First-principles data

Within PBEsol, a neutral Mg-on-In antisite in Mg5In (Cmmm) (36-atom cell) is found to have a mean density of states in a window of roughly ±0.4 eV centred on EF of 0.453 states/eV per atom.
Within PET-OMAD-S (machine-learned potential), monoclinic Sn3Ge2Si(0 1 0) surface (Cm, monoclinic) (H-terminated 8.6 Å slab) is found to have a surface formation energy with respect to the bulk and H2 molecules of 0.377 J m-2.
hexagonal AlZn3V3(0001) surface (P63/m, hexagonal) (8.7 Å slab) was studied in r2SCAN, where its E_vac − EF equals 4.52 eV.
hexagonal Sn5NiY3 (P-62m, hexagonal) was studied in MACE-MPA-0 (machine-learned potential), where its cell volume per atom equals 24.5 Å^3/atom.
The Li_{Ru} defect in tetragonal Al3Ru2 (I4/mmm, tetragonal) (Li doping level: 25%) was studied in r2SCAN, where its mean density of states in a window of roughly ±0.4 eV centred on EF equals 0.327 states/eV per atom.
The (10-10) surface of CaLa2ZrO6 (R-3) (6.9 Å film) was studied in r2SCAN+D3(BJ)-ATM, where its computed E_gap equals 3.55 eV.
trigonal Al6Cu2Mo3Nb (P3m1, trigonal) was studied in HSE06 (remark: doubtful: it includes the strain energy of another functional's geometry), where its enthalpy of formation equals -0.28 eV per atom.
In substituting for Pb in zero-dimensional perovskite Cs4PbBr6 (R-3c) (1 in 4) was studied in r2SCAN+rVV10, where its substitution energy equals 0.93 eV.
In experiments on bulk SnCdYb (P-62m), the band gap is 0 eV (a metal, no gap). Within PBEsol, hexagonal SnCdYb(10-10) surface (P-62m, hexagonal) (6.5 Å slab) is found to have a computed E_gap of 0.00 eV.
Within r2SCAN, the (001) surface of Ti2NbSi6 (C222) (19.7 Å film) is found to have a mean density of states in a window of roughly ±0.2 eV centred on EF of 0.415 states/eV per atom.
Within BLYP, the Pt_{Ni} defect in triclinic Ni4Ti5P4 (P-1, triclinic) (1-in-8 replacement) (remark: doubtful: it includes the strain energy of another functional's geometry) is found to have a substitution energy of 0.33 eV.
Within HSE06, tetragonal PbSr4O5 (I4, tetragonal) is found to have a computed maximum bandgap in the neighbourhood of the Fermi energy of 3.749 eV and a computed HOMO-LUMO gap of 3.749 eV.